First-principles data

Compound & Symmetry & Case & Method & Remark & Result & observed \\
\hline
Ir2CuZn & P4mm, No. 99 & - & DFT-LDA & without LO-TO splitting & top optical phonon 236 cm⁻¹ & - \\
V3Si (trivanadium silicide) & Pm-3m, No. 221 & - & r²SCAN & - & theoretical band gap 0.00 eV & V3Si (Pm-3n): band gap 0 eV (a metal, no gap) \\
CuAgZnSiSTe3 & P1, No. 1 & - & r²SCAN & - & theoretical band gap 0.61 eV & - \\
Sr3Ca2Bi2O2 & P-4m2, No. 115 & - & MACE-MPA-0 (machine-learned potential) & without LO-TO splitting & top optical phonon 391 cm⁻¹ & - \\
Ba2SrO3 & Immm, No. 71 & +3% uniaxial strain along [010], other dimensions held & r²SCAN & - & lowest optical phonon at the zone centre (negative if imaginary) -55.02 cm⁻¹; mean electronic relative permittivity 3.770; long-wavelength refractive index (mean over directions) 1.942 & - \\
L12 FePd3 & Pm-3m, No. 221 & - & MVS & doubtful & mean Fermi velocity 3.780 10⁵ m/s & - \\
AgHg2GaS4 & I-42m, No. 121 & - & DFT-LDA & - & shear modulus (Hill average) 18.83 GPa; Young's modulus (Hill average) 51.91 GPa; elastic constant C11 87.28 GPa; elastic constant C12 65.35 GPa; elastic constant C13 63.38 GPa; elastic constant C33 82.88 GPa & - \\
InAlN2 & P3m1, No. 156 & -0.5% biaxial strain in the (11-20) plane & DD-PBE0 & - & theoretical band gap 2.11 eV & Al0.5In0.5N (alloy, wurtzite, P63mc): optical gap 2.56 eV (film, sputtered on sapphire, degenerate n-type 10^20-10^21 cm-3, Burstein-Moss shifted) \\
MgB2C2 & Pnnm, No. 58 & +5.4% shear strain between [010] and [001] & GGA-PBEsol & - & lowest optical phonon at the zone centre (negative if imaginary) 144.2 cm⁻¹; mean electronic relative permittivity 8.799; long-wavelength refractive index (mean over directions) 2.966 & - \\
GaAlPAs & R3m & - & HSE & - & theoretical smallest direct gap 2.146 eV & - \\
PtCuPS2 & Cmc21, No. 36 & - & GGA-PBEsol & - & energy of formation -0.53 eV per atom & - \\
BeCd2Zn2Te5 & R3m, No. 160 & - & PET-OMat-S (machine-learned potential) & - & volume 30.8 Å³ per atom & - \\
MgGa & Pm-3m, No. 221 & - & WC & - & density of states within about 0.2 eV of the Fermi level 0.351 states/eV per atom; mean Fermi velocity 15.06 10⁵ m/s & - \\
SrCuGe2 & R-3m, No. 166 & - & GGA-PBEsol & - & energy of formation -0.38 eV per atom & - \\
Sc2AsTe & R-3m, No. 166 & - & OFR2 & - & volume 22.4 Å³ per atom & - \\
In2Si2S3O3 & P1, No. 1 & +1% uniaxial strain along [001] & HSE & without LO-TO splitting & top optical phonon 883 cm⁻¹ & - \\
TaNb6Au & Pm-3 & - & HSE & doubtful: the average over energy may be far from the value at the Fermi level itself, and can even change the other way & density of states within about 0.2 eV of the Fermi level 1.085 states/eV per atom & - \\
Bi2O2Se (bismuth oxyselenide) & I4/mmm, No. 139 & +1% uniaxial strain along [001] & r²SCAN & - & theoretical smallest direct gap 1.800 eV & - \\
Al2Ge & P63/mmc & - & SCAN+rVV10 & - & theoretical band gap 0.00 eV & - \\
ZrScInAl & I4/mmm & - & WC & - & density of states within about 0.2 eV of the Fermi level 0.864 states/eV per atom & - \\
NaGaS2 & I4/mcm, No. 140 & - & HISS & - & volume 21.7 Å³ per atom & - \\
CaHfIrAl & F-43m & - & PET-MAD-S 1.6 (machine-learned potential) & - & bulk modulus 115 GPa & - \\
BaIrGeO6 & P312, No. 149 & - & r²SCAN & not the ground state & density of states within about 0.2 eV of the Fermi level 0.192 states/eV per atom; spin polarisation near the Fermi level 78.40 %; largest spin moment on one atom 1.282 μB & - \\
LaLuO3 (lanthanum lutetium oxide) & P-6m2, No. 187 & - & SOGGA & - & elastic constant C13 54.16 GPa; elastic constant C33 335.2 GPa; elastic constant C44 32.90 GPa; Poisson's ratio (Hill average) 0.340; longitudinal speed of sound in a polycrystal 5.157 km/s; transverse speed of sound in a polycrystal 2.538 km/s & - \\